First-principles data

According to DFT-LDA, Sn2OH2 in #12 (ε_biax = -0.75% in the (010) plane) has a V/N of 14.8 A^3/atom. According to DFT (PBEsol), ordered Ge2.5Sn0.5N4 in #166 has a V/N of 10.5 A^3/atom. At the PBE+D3(BJ) level, ordered W0.5Mo0.5Se2 in #12 (-3% strain applied along the [010] axis) shows a V/N of 19.4 A^3/atom. At the EAM (force field) level, B2 MoTa (ε_biax = +0.5% in the (111) plane) shows a V/N of 16.8 A^3/atom. According to SevenNet-l3i5 (machine-learned potential), Ta2NaLaO7 in #119 has a V/N of 15.1 A^3/atom. According to r²SCAN+D4, Al4PN3 in #8 has a V/N of 12.5 A^3/atom. According to r2SCAN meta-GGA, B2 VMn has a V/N of 11.6 A^3/atom. In the lab, VMn (Pm-3m) shows a volume of 12.19 Å³/atom (diffraction). At the PET-MAD-S 1.6 (machine-learned potential) level, ordered Mg0.5Zn0.5O in #31 (-0.8% strain applied along the [001] axis) shows a V/N of 11.8 A^3/atom. According to DFT-LDA, Zn2BaPAs in #156 has a V/N of 21.7 A^3/atom. At the PET-MAD-S 1.6 (machine-learned potential) level, WC-type NbN in P-6m2 shows a V/N of 11.0 A^3/atom. As measured, it has a volume of 10.44 Å³/atom (diffraction). According to TPSS, MnCo in #221 has a V/N of 11.3 A^3/atom. According to PBE+D3(BJ), NbMoS3Se in P3m1 has a V/N of 18.5 A^3/atom.